Simulation summary

Formula & Space group & Case & experimental value & Method & Remark & Result \\
\hline
CdHg$_{2}$Zn$_{3}$Te$_{6}$ & P3m1, no. 156 & - & - & PET-MAD-S 1.6+D3(BJ) (machine-learned potential) & - & Hill-averaged shear modulus G$_{H}$ 17.86 GPa; isotropic Young's modulus in the Voigt–Reuss–Hill (VRH) scheme 47.26 GPa; C$_{11}$ 70.41 GPa; C$_{12}$ 30.95 GPa; C$_{13}$ 28.41 GPa; C$_{33}$ 85.22 GPa \\
Ta5Mo & Cmmm & - & - & DFT-PBEsol & - & incompressibility 218 GPa \\
TaMo$_{8}$ & I4/mmm, no. 139 & +2.25% shear deformation between [001] and [100] & - & EAM (force field) & without LO-TO splitting & top zone-centre optical mode 253 cm-1 \\
Mg$_{2}$Ge$_{2}$PN$_{3}$ & C2, no. 5 & - & - & DFT-PBEsol & - & Hill-averaged shear modulus G$_{H}$ 56.56 GPa; isotropic Young's modulus in the Voigt–Reuss–Hill (VRH) scheme 146.3 GPa; highest Gamma-point phonon wavenumber of the calculated cell 676.7 cm-1; ΔH$_{mix}$ relative to MgGeP$_{2}$ (I$\bar{4}$2d) and MgGeN$_{2}$ (I$\bar{4}$2d) 121.5 meV/atom; polycrystalline Poisson's ratio ν (Hill average) 0.293; longitudinal sound velocity v$_{l}$ (polycrystalline) 6.929 km/s \\
TiAg$_{2}$Ga & P6$_{3}$/mmc, no. 194 & - & - & DFT-PBEsol & - & incompressibility 123 GPa \\
SrAlSiP$_{3}$ & P2$_{1}$, no. 4 & - & - & vdW-DF2 & doubtful & average electron effective mass 0.67 m0 \\
Ca$_{2}$Sb & P4/nmm, no. 129 & - & - & HISS & - & calculated VBM–CBM gap 0.00 eV \\
CsRb$_{2}$P & Fm$\bar{3}$m, no. 225 & with the lattice vectors of CsRb$_{2}$As & - & DFT-r2SCAN & - & frequency of the lowest Γ-point optical mode (negative values denote imaginary frequencies) 51.20 cm-1 \\
ScSnSbTe$_{4}$ & R3m, no. 160 & +2% strain applied along the [0001] axis & - & r2SCAN+rVV10 & - & V/N 31.8 Å³/atom \\
Be$_{4}$ZnSe$_{5}$ & I$\bar{4}$m2, no. 119 & - & - & DFT-r2SCAN & - & volumetric mass density 4.517 g cm⁻³; nearest-neighbor distance averaged over all atoms 2.263 Å; lattice parameter a 3.712 Å; unit-cell edge length c 26.49 Å; average distance from the Be site to its 4 nearest neighbors 2.249 Å \\
hexagonal CoNiP & P-62m & - & - & MACE-MPA-0 (machine-learned potential) & - & V/N 10.8 Å³/atom \\
eta-AuSn$_{4}$ & Ccce, no. 68 & biaxially strained by +0.8% in the (010) plane & - & HISS+SOC & - & DOS within ~0.2 eV of E$_{F}$ 0.376 states/eV per atom; strain energy per atom 0.845 meV/atom; average in-plane stress (tensile positive) 0.734 GPa \\
Sc$_{6}$In$_{2}$GaS$_{3}$ & C2/m, no. 12 & - & - & DFT-HSE06 & - & V/N 20.2 Å³/atom \\
Y$_{2}$IrRh & Fm$\bar{3}$m, no. 225 & - & - & DFT-HSE06 & - & calculated VBM–CBM gap 0.00 eV \\
Zr$_{2}$O & Pnnm, no. 58 & - & - & DFT-HSE06 & - & DOS within ~0.2 eV of E$_{F}$ 0.280 states/eV per atom \\
V2In & I4/mmm & -1% biaxial strain in the (001) plane & - & DFT-HSE06 & - & frequency of the lowest Γ-point optical mode (negative values denote imaginary frequencies) 165.5 cm-1 \\
Ta$_{6}$NiPt & Pm$\bar{3}$, no. 200 & - & - & DFT-PBEsol & without LO-TO splitting & top zone-centre optical mode 264 cm-1 \\
cubic LaFeO$_{3}$ & - & - & LaFeO3 (Pnma): volume 12.14 Å³/atom (275 K, diffraction) & DFT-PBEsol & doubtful & V/N 11.0 Å³/atom \\
ScZrW4 & F-43m & -0.75% biaxial strain in the (111) plane & - & DFT-r2SCAN & without LO-TO splitting & top zone-centre optical mode 256 cm-1 \\
AlSiSe & R$\bar{3}$m, no. 166 & - & - & r2SCAN+rVV10 & - & average electron effective mass 0.67 m0 \\
SrCa$_{2}$F$_{6}$ & P$\bar{3}$1m, no. 162 & biaxially strained by -0.8% in the (0001) plane & - & GLLB-SC & - & calculated lowest direct bandgap 12.96 eV \\
Hg$_{2}$SnGeP$_{4}$ & I$\bar{4}$, no. 82 & - & - & DFT-HSE06 & - & calculated lowest direct bandgap 0.586 eV; hole effective mass m$_{h}$* harmonically averaged over directions 0.103 m0 \\
LiInS & Cmcm, no. 63 & - & - & DFT-HSE06 & - & V/N 22.5 Å³/atom \\
MgZn$_{5}$O$_{6}$ & P3m1, no. 156 & - & - & DFT-HSE06 & - & calculated lowest direct bandgap 2.751 eV \\